DFT results

Within DFT (PBEsol), ordered TaAs$_{0.25}$P$_{1.75}$ (space group P1) is found to have a mean atomic volume of 15.8 Å³/atom.

Hf$_{2}$ZrSeTe$_{5}$ (space group P3m1) (at 2 GPa) was studied in rVV10, where its mean atomic volume equals 28.7 Å³/atom.

Within DFT-LDA, mercuric oxide (space group P6$_{3}$mc) (remark: doubtful) is found to have a mean atomic volume of 16.2 Å³/atom. Experiment gives HgO (Imm2) a volume of 16.13 Å³/atom (diffraction).

Within HSE12s, TiMo$_{5}$ (space group P-1) is found to have a mean atomic volume of 15.3 Å³/atom.

cadmium metastannate (space group R3c) was studied in DFT-LDA, where its mean atomic volume equals 12.3 Å³/atom.

Within r2SCAN meta-GGA, rock-salt CdS (space group Fm-3m) (-0.5% uniaxial strain along [110]) is found to have a mean atomic volume of 20.3 Å³/atom. In the lab, unstrained CdS (F-43m) shows a volume of 24.81 Å³/atom (diffraction).

Within MACE-MPA-0 (machine-learned potential), PdP2 (space group C2/c) (-0.8% uniaxial strain along [001]) is found to have a mean atomic volume of 17.1 Å³/atom.

Within DFT (PBEsol), NbV$_{2}$CN$_{2}$ (space group Amm2) is found to have a mean atomic volume of 9.4 Å³/atom.

CdZn$_{7}$Se$_{2}$Te$_{6}$ (space group Pmm2) (-0.8% biaxial strain in the (010) plane) was studied in MACE-MPA-0 (machine-learned potential), where its mean atomic volume equals 28.8 Å³/atom.

Within MACE-MPA-0+D3(BJ) (machine-learned potential), ordered AlSe$_{0.5}$S$_{0.5}$ (space group P3m1) is found to have a mean atomic volume of 23.4 Å³/atom.

Ta$_{5}$W (space group P4/mmm) was studied in HSE06 hybrid DFT, where its mean atomic volume equals 17.7 Å³/atom.

HgGa$_{2}$Se$_{2}$Te$_{2}$ (space group C2) was studied in DFT-LDA, where its mean atomic volume equals 27.7 Å³/atom.

Within TM, ordered Si$_{0.5}$Sn$_{0.5}$ (space group Fmmm) is found to have a mean atomic volume of 27.9 Å³/atom.

lead sesquioxide (space group P2$_{1}$/c) (at 16 GPa) was studied in r2SCAN meta-GGA, where its mean atomic volume equals 13.7 Å³/atom. Measurements on Pb2O3 (P21/c) at ambient pressure find a volume of 15.28 Å³/atom (diffraction).

Within HSE06+D3(BJ), AlPSiS (space group P3m1) is found to have a mean atomic volume of 20.2 Å³/atom.

Sc4HfAg (space group P4/mmm) was studied in DFT (PBEsol), where its mean atomic volume equals 21.8 Å³/atom.